Mn<sub>2</sub>CoNiP<sub>2</sub> (space group Pmn2<sub>1</sub>), biaxially strained by +4.5% in the (001) plane by MACE-MPA-0 (machine-learned potential) -> strain energy E<sub>s</sub> 33.01 meV/atom, mean in-plane stress σ<sub>∥</sub> (positive = tensile) 9.280 GPa
GeGa3SbSe7 (space group P3m1) by rVV10 -> volume 24 A^3/atom
Co<sub>4</sub>Pt<sub>3</sub>Pd (space group Pmmm), at a pressure of 8 GPa by LDA -> computed E<sub>gap</sub> 0.0 eV
antifluorite magnesium stannide by PBEsol -> computed E<sub>gap</sub> 0.0 eV [experimental value: band gap = 0.35 eV (antifluorite)]
Cu<sub>6</sub>InBi (space group Pmm2) by PBE -> volume 16 A^3/atom
Zr3VCN3 (space group Amm2) by PBEsol -> net magnetic moment μ 0.1 Bohr magnetons per atom
TiZrS4 (space group P-3m1), +2.4% biaxial strain in the (0001) plane, other dimensions held by PBE+D3(BJ) -> strain energy E<sub>s</sub> 10.17 meV/atom, mean in-plane stress σ<sub>∥</sub> (positive = tensile) 3.706 GPa
chromium nitride (space group I4/mmm) by PBEsol (remark: doubtful) -> electronic density of states near the Fermi level (within about 0.4 eV) 0.614 states/eV per atom
Ge<sub>3</sub>HfO<sub>8</sub> (space group C2/m) by r2SCAN -> computed smallest direct gap 2.733 eV
SnPbSeTe (space group P4/mmm), -1.5% [001] uniaxial strain by r2SCAN -> volume 31 A^3/atom
TaNb<sub>3</sub>As<sub>2</sub>P<sub>2</sub> (space group Pmm2) by PBEsol -> unit cell dimension a 3.372 angstrom, b-axis lattice constant 3.377 angstrom, lattice parameter c 11.47 angstrom, density 8.536 g/cm³, nearest-neighbor distance averaged over all atoms 2.547 angstrom
hafnium carbide (space group P6<sub>3</sub>mc) by PW91 -> volume 15 A^3/atom
MgGeN2 (space group R3m) by LAK -> volume 12 A^3/atom
SnMoS4 (space group P2/m) by LDA (remark: without LO-TO splitting) -> highest Γ-point phonon frequency 357 1/cm
GaAlO<sub>3</sub> (space group R3m) by PBE+D3(BJ) -> volume 10 A^3/atom
Na<sub>2</sub>LiScCl<sub>6</sub> (space group Fm-3m) by HSE06 -> computed E<sub>gap</sub> 5.3 eV
ordered Cd<sub>0.375</sub>Zn<sub>0.625</sub> (space group Pmm2), at a pressure of 3 GPa by LDA (remark: doubtful: it relaxed to a cell whose proportions differ from the given one's by over 8%) -> volume 16 A^3/atom
YTi<sub>2</sub>TaO<sub>8</sub> (space group I-4m2) by MACE-MPA-0 (machine-learned potential) -> G<sub>H</sub> 36.52 GPa, Young's modulus (Voigt–Reuss–Hill average) 102.9 GPa, single-crystal elastic constant C11 311.6 GPa, single-crystal elastic constant C12 96.90 GPa, single-crystal elastic constant C13 126.4 GPa, single-crystal elastic constant C33 378.6 GPa
orthorhombic tridymite (silica) (space group C222<sub>1</sub>) by PBE0@PBE -> computed smallest direct gap 8.125 eV [experimental value: SiO2 (P42/mnm): optical gap = 8.75 eV (single crystal, 290 K, optical absorption threshold)]
KS<sub>3</sub>I (space group R3m) by MACE-MPA-0 (machine-learned potential) -> single-crystal elastic constant C11 24.51 GPa, single-crystal elastic constant C12 10.17 GPa, single-crystal elastic constant C13 3.27 GPa, single-crystal elastic constant C33 13.38 GPa, single-crystal elastic constant C44 2.09 GPa
GeSi3O8 (space group Cmmm) by PBEsol -> lowest zone-center optical phonon frequency (negative if imaginary) 194.6 1/cm
SmBCO (SmBCO) by r2SCAN -> net magnetic moment μ 0.3 Bohr magnetons per atom
brannerite-type ZnV2O6 (space group C2/m), at 2 GPa by r2SCAN -> d<sub>max</sub> from O to its first coordination shell 1.838 angstrom, change in cell volume -2.332 %
Nb<sub>2</sub>CSi (space group R-3m) by revPBE -> electronic density of states near the Fermi level (within about 0.2 eV) 0.681 states/eV per atom, average v<sub>F</sub> 4.678 10⁵ m/s
Zn2AlTaO6 (space group Fm-3m) by PBEsol -> volume 11 A^3/atom
LaYLu<sub>2</sub>O<sub>6</sub> (space group P-3m1) by MACE-MPA-0 (machine-learned potential) -> single-crystal elastic constant C44 60.94 GPa, Poisson's ratio from the Hill-averaged bulk and shear moduli 0.315, polycrystalline longitudinal sound velocity 5.483 km/s, transverse wave speed c<sub>T</sub> in a polycrystalline solid 2.851 km/s, Debye temperature (elastic) 381.1 K
Ga<sub>2</sub>NP (space group P3m1), +1.2% [0001] uniaxial strain by r2SCAN+SOC -> electronic density of states near the Fermi level (within about 0.2 eV) 0.066 states/eV per atom
2H-tin disulfide (space group P-3m1), +1.6% equibiaxial strain in (0001), other strain components zero by GLLB-SC -> electron band mass 0.44 m_0
HfTa<sub>2</sub>C<sub>2</sub>Si (space group P3m1) by PET-OMat-S (machine-learned potential) -> G<sub>H</sub> 59.93 GPa, Young's modulus (Voigt–Reuss–Hill average) 163.9 GPa, single-crystal elastic constant C11 322.9 GPa, single-crystal elastic constant C12 126.0 GPa, single-crystal elastic constant C13 154.9 GPa, single-crystal elastic constant C33 336.4 GPa
ordered Cd<sub>0.5</sub>Zn<sub>0.5</sub>Se (space group P3m1), [1-100], [0001] shear strain component = +3% by PBEsol -> strain energy E<sub>s</sub> 1.199 meV/atom, shear stress 0.506 GPa
SrMg<sub>2</sub>Bi<sub>2</sub> (space group P-3m1) by HSE06@PBE -> computed smallest direct gap 1.178 eV
Ba<sub>2</sub>TiNbTe<sub>6</sub> (space group P-3m1) by SevenNet-0 (machine-learned potential) -> volume 32 A^3/atom